According to GGA-PBEsol, PdCoNi6 (space group R-3m, no. 166) (at 5 GPa) has a lattice parameter a of 3.938 Å, a cell length c of 19.36 Å, a mass density of 9.916 g/cm3, a mean nearest-neighbour (NN) spacing of 2.355 Å, a shortest Ni nearest-neighbour distance of 2.321 Å and a maximum distance from Ni to its first-shell neighbors of 2.907 Å.
At the r²SCAN level, CuGaS2 (space group R-3m, no. 166) (biaxial ε∥ = +1.5%, (0001) plane) shows a lattice parameter a of 3.580 Å, a cell length c of 17.20 Å, a mass density of 5.152 g/cm3, a mean nearest-neighbour (NN) spacing of 2.511 Å, a shortest Ga nearest-neighbour distance of 2.507 Å and a maximum distance from Ga to its first-shell neighbors of 2.507 Å. Experimentally, unstrained CuGaS2 (I-42d) has a density of 4.45 g/cm³ (single crystal).
According to DFT-LDA, rhombohedral LaAlO3 (+2.4% uniaxial deformation along [1-100]) has a lattice parameter a of 5.394 Å, a cell length c of 12.91 Å, a mass density of 6.658 g/cm3, a mean nearest-neighbour (NN) spacing of 2.008 Å, a shortest La nearest-neighbour distance of 2.486 Å and a maximum distance from La to its first-shell neighbors of 2.912 Å. When unstrained LaAlO3 (perovskite, R-3c) is measured, a = 3.793 Å (pseudocubic perovskite cell). When unstrained LaAlO3 (pseudocubic perovskite, R-3c) is measured, the density is 6.51 g/cm³ (single crystal, 298 K).
At the GGA-PBE level, Hf3Ti2N5 (space group R-3m, no. 166) (biaxial ε∥ = -1.6%, (0001) plane) shows a lattice parameter a of 3.098 Å, a cell length c of 38.57 Å, a mass density of 10.89 g/cm3, a mean nearest-neighbour (NN) spacing of 2.189 Å, a shortest Ti nearest-neighbour distance of 2.161 Å and a maximum distance from Ti to its first-shell neighbors of 2.175 Å.
According to GGA-PBE, Mg3Tm3Cr8 (space group Immm, no. 71) has a lattice parameter a of 3.907 Å, a b lattice parameter of 9.754 Å and a cell length c of 13.64 Å.
At the GGA-PBE level, Y2Sc3In2N7 (space group Imm2) shows a lattice parameter a of 3.324 Å, a b lattice parameter of 4.731 Å, a cell length c of 23.00 Å, a mass density of 5.878 g/cm3 and a mean nearest-neighbour (NN) spacing of 2.305 Å.
According to PBE+D3(BJ), Al8Te2Se5S (space group Pm, no. 6) (+1.5% uniaxial deformation along [100]) has a lattice parameter a of 6.650 Å, a b lattice parameter of 3.784 Å, a cell length c of 16.53 Å, a mass density of 3.585 g/cm3, a mean nearest-neighbour (NN) spacing of 2.466 Å and a shortest Se nearest-neighbour distance of 2.448 Å.
At the rev-vdW-DF2 level, VSnPtSe6 (space group P3m1, no. 156) (+1.5% uniaxial deformation along [11-20]) shows a lattice parameter a of 3.718 Å, a cell length c of 16.83 Å, a mass density of 6.845 g/cm3, a mean nearest-neighbour (NN) spacing of 2.593 Å, a shortest V nearest-neighbour distance of 2.551 Å and a maximum distance from V to its first-shell neighbors of 2.585 Å.
According to GGA-PBEsol, ScInGa2O6 (space group R3) has a lattice parameter a of 5.221 Å, a cell length c of 13.79 Å, a mass density of 6.051 g/cm3, a mean nearest-neighbour (NN) spacing of 1.970 Å, a shortest O nearest-neighbour distance of 1.939 Å and a maximum distance from O to its first-shell neighbors of 2.249 Å.
At the GGA-PBEsol level, D022 TaAl3 (space group I4/mmm) (+2% uniaxial strain along [110]) shows a lattice parameter a of 3.864 Å, a cell length c of 8.471 Å, a mass density of 6.878 g/cm3, a mean nearest-neighbour (NN) spacing of 2.703 Å, a shortest Al nearest-neighbour distance of 2.703 Å and a maximum distance from Al to its first-shell neighbors of 2.867 Å. When unstrained TaAl3 (I4/mmm) is measured, the density is 7.02 g/cm³ (given as specific gravity). When unstrained TaAl3 (D0_22, I4/mmm) is measured, a = 5.433 Å (enlarged cell, a is sqrt2 times conventional).
At the PBE+D3(BJ) level, AsTaF8 (space group Cmmm, no. 65) shows a lattice parameter a of 6.009 Å, a b lattice parameter of 7.489 Å, a cell length c of 6.815 Å, a mass density of 4.417 g/cm3, a mean nearest-neighbour (NN) spacing of 1.905 Å and a shortest Ta nearest-neighbour distance of 1.891 Å.
According to PBE+U, SrCo2Sn2O8 (space group P1, no. 1) has a lattice parameter a of 5.600 Å, a b lattice parameter of 5.664 Å and a cell length c of 8.102 Å.
At the GGA-PBEsol level, In3Ga3P2As4 (space group Pm) shows a lattice parameter a of 7.117 Å, a b lattice parameter of 4.096 Å, a cell length c of 10.06 Å, a mass density of 5.179 g/cm3, a mean nearest-neighbour (NN) spacing of 2.454 Å and an angle β between the conventional lattice vectors a and c of 90.01 degrees.
According to GGA-PBEsol, Ba2PCl (space group R-3m, no. 166) (biaxial ε∥ = +1.5%, (10-10) plane) has a lattice parameter a of 4.568 Å, a cell length c of 22.67 Å, a mass density of 4.096 g/cm3, a mean nearest-neighbour (NN) spacing of 3.188 Å, a shortest Cl nearest-neighbour distance of 3.356 Å and a maximum distance from Cl to its first-shell neighbors of 3.388 Å. Experimentally, unstrained Ba2PCl (R-3m) has a = 4.631, c = 22.71 Å (diffraction). Experimentally, unstrained Ba2PCl (anti-α-NaFeO2 type, R-3m) has a density of 4.01 g/cm³.
According to r²SCAN, Ga2Al3Sb5 (space group Imm2) has a lattice parameter a of 4.363 Å, a b lattice parameter of 21.80 Å, a cell length c of 6.158 Å, a mass density of 4.702 g/cm3, a mean nearest-neighbour (NN) spacing of 2.664 Å and a shortest Ga nearest-neighbour distance of 2.657 Å.
At the GGA-PBEsol level, SnSi3 (space group Fmm2, no. 42) shows a lattice parameter a of 4.015 Å, a b lattice parameter of 9.608 Å, a cell length c of 10.16 Å, a mass density of 3.439 g/cm3 and a mean nearest-neighbour (NN) spacing of 2.413 Å.